Calculated properties

compound	space group	case	method	remark	result	observed
Sr3Ga2P4	C2/c	-	r2SCAN+U	-	calculated band-gap energy 1.43 eV	-
Cd3BeS4	I-42m	-	r2SCAN meta-GGA	-	lattice thermal conductivity along the most conductive direction at 300 K (BTE, r2SCAN) 6.72 W m⁻¹ K⁻¹; relative increase in r²SCAN κ_lat at T = 300 K on removing phonon-isotope scattering 3.08 %	-
ilmenite-type MgGeO3	R-3	temperature: 300	Boltzmann equation in the hybrid HSE06	-	average κL at 300 K (HSE06, BTE) 16.33 W m⁻¹ K⁻¹; phonon thermal conductivity κph in the direction where it is lowest, from the Boltzmann equation with HSE06 at 300 K 13.96 W m⁻¹ K⁻¹; κph anisotropy ratio (max/min, 300 K, HSE06-BTE) 1.25; mode-averaged relative phonon linewidth ⟨Γ/ω⟩ (HSE06 + BTE, 300 K) 1.21 %; HSE06 BTE fraction of phonon thermal conductivity arising from intermode tunneling at 300 K 2.30 %	-
Ni2MgF6	P-31m	-	r2SCAN+U	the magnetic order is undecided	total magnetic moment per atom 0.00 μB/atom	-
In2ZnGeN4	Pmn2_1	temperature: 600, bands: hse06, carriers: electrons, doping: 19	derived from AMSET without the carriers' screening of phonons (r2SCAN's bands fitted to HSE06's, with spin-orbit coupling), and from the phonons' Boltzmann equation (r2SCAN)	-	maximum n-type thermoelectric figure of merit at 600 K (κL scaled from 300 K) 0.0157	-
Zn5K2As4	Cmcm	-	HSE06 hybrid DFT	-	n-type Fermi surface complexity factor Nv*K* from HSE06 1.9; effective mass m* of electrons along the axis of smallest mass from the HSE06 hybrid functional 0.15 m₀; effective mass m* of electrons along the axis of largest mass from the HSE06 hybrid functional 0.24 m₀; HSE06 minimum direct CB1–CB2 splitting near the CBM 0.32 eV; assured HSE06 conduction-band complexity factor 1.89; assured DOS mass md* for electrons from HSE06 0.28 m₀	-
MgAg5Al2	Fmm2	-	r2SCAN, from the Fermi surface	-	mean plasma energy ħω_p 7.30 eV	-
In5Se8	F-43m	-	r2SCAN+rVV10	-	V/N 26.7 Å³/atom	-
Mg2BaP2	P-3m1	-	AMSET without the carriers' screening of phonons (r2SCAN's bands fitted to HSE06's, with spin-orbit coupling)	-	AMSET-calculated electron mobility μe at 900 K 13 cm² V⁻¹ s⁻¹; AMSET-calculated power factor (PF) at 900 K, maximised over electron concentration 19.6 μW/(cm K²); n-type Seebeck coefficient S (10¹⁹ cm⁻³, 900 K, AMSET) -462 uV/K; zT_max (n-type, 900 K, assumed κ_lat) 0.96; AMSET electron mobility along the second-best axis at 900 K 19 cm² V⁻¹ s⁻¹; electron POP scattering rate at 900 K (undoped crystal) 274.0 per ps	-
Cu2BeGeSe4	I-4	-	r2SCAN, of the electrons alone, at long wavelengths	-	Δn 0.026; RI 3.225	-
GaMg2AgTe4	I-42m	-	r2SCAN meta-GGA	-	total magnetic moment per atom 0.00 μB/atom	-
Y2HgO4	Fd-3m	-	r2SCANh	-	ΔEf -2.78 eV atom⁻¹	-
Ba2OTe	P4/nmm	-	r2SCAN meta-GGA	-	theoretical density 5.37 g/cm3; ΔE vs. competing phases -46 meV/atom; atomization energy per atom 4.78 eV atom⁻¹	-
CaSrCl4	I4_1/a	-	r2SCAN+rVV10	-	ΔEf -2.84 eV atom⁻¹	-
Ag2GeTeS2	Cmc21	-	HSE06+D3	-	V/N 24.2 Å³/atom	-
B3 BeTe	-	-	r2SCAN meta-GGA	-	κL along a at 300 K (BTE, r2SCAN) 77.55 W m⁻¹ K⁻¹; lattice thermal conductivity along the b axis at 300 K (BTE, r2SCAN) 77.55 W m⁻¹ K⁻¹; lattice thermal conductivity along the c axis at 300 K (BTE, r2SCAN) 77.55 W m⁻¹ K⁻¹; Λ50 at 300 K (phonon BTE, r2SCAN) 163.3 nm; r2SCAN-BTE orientationally averaged lattice thermal conductivity at 300 K in the isotopically pure limit 153.57 W m⁻¹ K⁻¹; 4ph scattering rate Γ_4ph normalised by the total rate for heat-carrying modes at 300 K (BTE with r2SCAN force constants) 10.1 %	-
Mg5BaP4	P-3m1	-	r2SCAN meta-GGA	-	ΔEf -0.95 eV atom⁻¹	-
NiTaO4	I41md	-	r2SCAN meta-GGA	-	calculated band-gap energy 0.82 eV	-
CdCu2SiTe2Se2	Fmm2	-	r2SCAN+rVV10	-	theoretical density 5.70 g/cm3; ΔE vs. competing phases 31 meV/atom; atomization energy per atom 3.40 eV atom⁻¹	-
InLi5S4	Pmmn	-	HSE06 hybrid DFT	-	calculated band-gap energy 4.01 eV	-
spinel Co2ZnO4	-	-	r2SCAN+U	-	V/N 9.4 Å³/atom	-
Pd3Li4	I4/mmm	wavelength: 2480, thickness: 10	r2SCAN, for the best-conducting or the mean polarisation	-	first plasmon energy Ep (best-conducting or mean polarisation) 7.23 eV	-
InCuSiTe4	I-4	-	HISS	-	calculated bandgap energy Eg from HISS 1.77 eV; calculated HISS minimum direct gap minus fundamental gap 0.35 eV	-
Nb10LiO18	P2_1/c	-	r2SCAN meta-GGA	-	ratio of the two largest principal plasma energies (smaller/larger) 0.83; planar-surface αs 71 %; visible light transmission (VLT) at 10 nm film thickness 50 %; −ε1/ε2 at 633 nm 0.00; reflectance (633 nm) 30 %; reflectance difference between polarizations at 633 nm 8 points	-
Al4MgSm	F-43m	-	r2SCAN meta-GGA	-	theoretical density 3.93 g/cm3; ΔE vs. competing phases 81 meV/atom; density of states at the Fermi level 0.87 per eV per atom	-
FeCa2LiN2	P4_2/mnm	-	a symmetry test for piezoelectricity	-	highest piezoelectric coupling k² for thickness-longitudinal vibration 0.0 %; maximum longitudinal piezoelectric coefficient d33 0.0 pC/N; absolute value of the piezoelectric charge constant d33 along the c axis 0.0 pC/N; maximum longitudinal piezoelectric constant e33 0.00 C/m2; largest transverse piezoelectric stress coefficient e31,f of a film clamped in plane 0.00 C/m2; maximum piezoelectric voltage constant g33 0.0 mV m/N	-
GaCoZr4	P4/mcc	-	r2SCAN meta-GGA	-	V/N 19.5 Å³/atom	-
half-Heusler NbCoSb	F-43m	-	r2SCAN meta-GGA	-	width of the energy window where the principal components of Re ε differ in sign 0.00 eV; C*ab 7; color coordinate L* 80.3; red–green coordinate a* -7; b* value 1; minimum plasma frequency over polarization directions 3.02 eV	-
Ni2MgTb2(100) surface	P4/mbm	spin-unpolarized	r2SCAN+rVV10	-	E_vac − EF 3.51 eV	-
polydymite (Ni3S4)	-	-	r2SCAN meta-GGA	-	largest local moment 0.47 μB; net magnetization 0.03 T; unsigned degree of spin polarisation at EF 60 %	-
ZnSrO2	Pnma	-	HSE06 hybrid DFT	-	calculated band-gap energy 3.90 eV	ZnSrO2 (Pnma): band gap 3.95 eV (nanostructure, optical absorption edge)
Ta3C2	P-3m1	-	r2SCAN, intrinsic part, bands filled at 300 K	-	unconventional spin Hall conductivity (r²SCAN, spin polarisation along the spin flow) 36 ħ/e S/cm; σSH (r2SCAN) -652 ħ/e S/cm	-